We ran r²SCAN on ZnTi2O (Cmcm, No. 63) and found that its elongation of the Wulff shape is 1.02, its Wulff shape flatness is 1.06, its fraction of the Wulff shape covered by the predominant {hkl} family is 35.8 %, its mean specific surface energy of the Wulff polyhedron is 1.60 J m-2, its energy of formation for a particle 5 nanometres in size is -1.307 eV per atom and its equilibrium morphology sphericity is 0.93. We ran r²SCAN on a (110)-oriented HfGe2O6 surface (Pbcn, No. 60) and found that its surface energy γ is 1.30 J m-2. We ran DD-r2SCANH with spin-orbit coupling on BeZnTe2 (P-4m2, No. 115) and found that its DD-r²SCANH direct–fundamental gap difference Eg,dir − Eg is 0.32 eV. We ran r²SCAN on IrYSi3 (I4mm, No. 107) and found that its elongation of the Wulff shape is 1.2, its Wulff shape flatness is 1, its fraction of the Wulff shape covered by the predominant {hkl} family is 23 %, its mean specific surface energy of the Wulff polyhedron is 1.43 J m-2, its energy of formation for a particle 5 nanometres in size is -0.638 eV per atom and its equilibrium morphology sphericity is 0.96. In experiments on ZnTe (F-43m), the volume is 28.22 Å³/atom (diffraction). We ran r2SCAN+rVV10 on ZnTe (zinc telluride) (P6222, No. 180) and found that its cell volume per atom is 25.5 Å^3/atom. When alpha-strontium metatantalate is calculated with G₀W₀@r2SCAN (with r2SCAN's spin-orbit coupling added), the calculated min. direct gap (G0W0, incl. SOC) is 5.32 eV and the calculated ΔEg (direct minus fundamental, SOC-corrected G0W0) is 0.00 eV. We ran r²SCAN on LiAg3Au3 (P63/m) and found that its formation energy from the elements is -0.20 eV per atom. When Au3KGe (P4/nmm, No. 129) is calculated with r2SCAN, harmonic, the r2SCAN frequency of the lowest optical mode at Γ (negative values denote imaginary frequencies) is -40 cm^-1, the highest optical phonon frequency at the Gamma point calculated with r2SCAN without LO/TO splitting is 234 cm^-1, the lowest r2SCAN vibrational frequency among modes that double the unit cell (negative for an imaginary mode) is -49 cm^-1, the r²SCAN minimum phonon frequency (negative if imaginary, otherwise set to 0) is -49 cm^-1 and the maximum phonon wavenumber at the r2SCAN level is 234 cm^-1.